Task: estimate the HSE06@PBE result for a 2D sheet of SnHf2SO5 (remark: doubtful).
Answer: IP 6.32 eV

Q: What does rVV10 give for a 2D sheet of hexagonal HfS2 in #194 (1L)?
A: The IP is 7.02 eV.

Task: estimate the LDA result for a 2D sheet of 1T-PtSe2 in #164 (N = 2 layers).
Answer: IP 5.04 eV

Q: What does PBE give for a (0001) slab of β-Si3N4 (5.9 Å thick)?
A: The IP is 6.14 eV.

Task: estimate the HSE06@PBE result for a 2D sheet of MoS2.
Answer: IP 6.13 eV

Q: What does LDA give for a 2D sheet of rhombohedral GeBi2Te4 in #166 (N = 2 layers)?
A: The IP is 4.91 eV.

As measured, InCuSe2 (I-42d) has an ionisation energy of 5.65 eV (single crystal, (011) face, photoelectron spectroscopy).
Q: What does PBEsol give for a (110) slab of chalcopyrite InCuSe2 in #122 (8.1 Å thick)?
A: The IP is 5.05 eV.

Task: estimate the PBEsol+D3 result for a (100) slab of monoclinic GaAlAg2As2I2 in #5 (12.3 Å thick).
Answer: IP 4.90 eV

Q: What does r²SCAN give for a 2D sheet of monoclinic PtSn2S3Se3 in #8 (1L) (remark: doubtful)?
A: The IP is 5.92 eV.

Q: What does PBEsol+D3 give for a (110) slab of orthorhombic Al2LiNaSe4 in #20 (13.2 Å thick)?
A: The IP is 5.30 eV.

Q: What does HSE06@PBE give for the (010) surface of TaNbO5 in P21/m (7.7 Å film)?
A: The IP is 7.74 eV.

Task: estimate the vdW-DF-cx result for a (100) slab of orthorhombic SnPb2Se2Te in #44 (8.7 Å thick).
Answer: IP 4.54 eV